Simulation summary

Within r²SCAN-L, intermetallic PtPd<sub>2</sub>Au (P4/mmm, tetragonal) (in the PtPd<sub>2</sub>Cu lattice) is found to have a calculated bandgap of 0.0 eV.

Within vdW-DF, MgInBr<sub>2</sub>Cl (P4/mmm, tetragonal) is found to have a cell volume per atom of 31 Å3/atom.

Within mTASK, CaZnGeSe4 (I-4) is found to have a calculated bandgap of 3.0 eV.

Within DFT (PBEsol), the rubidium sodium hydride RbNa<sub>2</sub>H<sub>3</sub> (Immm, orthorhombic) (uniaxial strain ε = +1.5% along [001]) (remark: without LO-TO splitting) is found to have a highest phonon wavenumber at q = 0 (without LO–TO splitting) of 853 1/cm.

Within DFT (LDA), the calcium lead telluride CaPb<sub>2</sub>Te<sub>3</sub> (Immm, orthorhombic) is found to have an E<sub>form</sub> of -0.8 eV/atom.

Within PBEsol+DMFT, VMo2CrO6 (R3) (at 4 GPa) is found to have a largest local d moment surviving at long times in the paramagnet of 0.402 Bohr magnetons, a max. d-shell μ<sub>inst</sub> of 1.839 Bohr magnetons and a quasiparticle mass enhancement factor m*/m<sub>b</sub> of 1.437.

TaWCSe<sub>2</sub> (P3m1, trigonal) was studied in rev-vdW-DF2, where its cell volume per atom equals 17 Å3/atom.

Rb4RuO4 (C2/m) (+1.12% shear strain between [100] and [010]) was studied in DFT (PBEsol) (remark: without LO-TO splitting), where its highest phonon wavenumber at q = 0 (without LO–TO splitting) equals 687 1/cm.

Within DFT (PBEsol), intermetallic MgCuZn<sub>2</sub> (I-4m2, tetragonal) is found to have an electronic DOS in a window of about ±0.2 eV centered on the Fermi energy of 0.246 states/eV per atom, a Fermi-surface average of v<sub>F</sub> of 11.29 10⁵ m/s, a G<sub>H</sub> of 20.11 GPa, a Young's modulus (Voigt–Reuss–Hill average) of 55.94 GPa, an elastic stiffness c11 of 132.0 GPa and an elastic stiffness c12 of 44.14 GPa.

Within hybrid DFT (HSE06), the copper cobalt chromium oxide Cu<sub>2</sub>CoCrO<sub>4</sub> (C2/m, monoclinic) ((001) biaxial strain, ε<sub>∥</sub> = +2.4%, ε<sub>⊥</sub> = 0) is found to have a calculated bandgap of 2.5 eV.

Within PBEsol+SOC, the manganese vanadium fluoride MnVF<sub>6</sub> (R-3, rhombohedral) is found to have a calculated bandgap of 0.0 eV.

Experiment gives Te (P3221) at ambient pressure a volume of 33.77 Å³/atom (diffraction). tellurium (Te) (Pm-3m, cubic) (at a pressure of 1.5 GPa) was studied in DFT (PBEsol), where its cell volume per atom equals 31 Å3/atom.

intermetallic Pd<sub>2</sub>Al<sub>3</sub>Sn (Pn-3m, cubic) was studied in DFT (PBEsol) (remark: doubtful), where its mixing enthalpy with respect to Fm-3m PdAl<sub>2</sub> and Fm-3m PdSn<sub>2</sub> equals 14.85 meV/atom.

Within MACE-MPA-0 (machine-learned potential), ordered Si<sub>0.125</sub>Ge<sub>0.875</sub> (P-4m2, tetragonal) is found to have a cell volume per atom of 23 Å3/atom.

Within DFT (r2SCAN), ordered Sr<sub>0.75</sub>Ca<sub>0.25</sub>Se<sub>2</sub> (P2, monoclinic) (remark: doubtful) is found to have a m<sub>e</sub>* of 0.19 m_e.

ZrTi<sub>7</sub>C<sub>2</sub>N<sub>2</sub> (Imm2, orthorhombic) was studied in DFT (r2SCAN), where its mean interatomic distance between titanium and its 3 nearest neighbouring atoms equals 2.108 Å.

intermetallic Ta<sub>2</sub>W<sub>2</sub>Nb (C2/m, monoclinic) was studied in DFT (r2SCAN), where its electronic DOS in a window of about ±0.2 eV centered on the Fermi energy equals 0.873 states/eV per atom.

the thallium niobium oxide Tl<sub>3</sub>NbO<sub>4</sub> (Imm2, orthorhombic) was studied in DFT (PBEsol), where its m<sub>e</sub>* equals 0.74 m_e.

Within PET-OMAD-S (machine-learned potential), Ga<sub>2</sub>AlP<sub>2</sub>As (Cm, monoclinic) is found to have an E<sub>form</sub> of -0.4 eV/atom.

the cesium potassium rhodium chloride Cs<sub>2</sub>KRhCl<sub>6</sub> (Fm-3m, cubic) was studied in WC (remark: doubtful: it includes the strain energy of another functional's geometry), where its E<sub>form</sub> equals -1.5 eV/atom.

Within PET-OMat-S (machine-learned potential), white tin (tin) (uniaxial strain ε = -1.2% along [100]) is found to have a strain energy of 0.108 meV/atom and a uniaxial stress (tension positive) of -0.120 GPa.

Within DFT (PBEsol), Mg<sub>2</sub>Zn<sub>3</sub>Se<sub>4</sub>Te (R3m, rhombohedral) (uniaxial strain ε = -2.4% along [1-100]) (remark: without LO-TO splitting) is found to have a highest phonon wavenumber at q = 0 (without LO–TO splitting) of 337 1/cm.

intermetallic HfZrZnAg (P4mm, tetragonal) was studied in hybrid DFT (HSE06), where its calculated bandgap equals 0.0 eV.

Heusler ZrPd<sub>2</sub>Al ((001) plane strained biaxially by +2%) was studied in DFT (PBEsol), where its lowest ω<sub>opt</sub>(Γ) (< 0 if imaginary) equals 61.96 1/cm.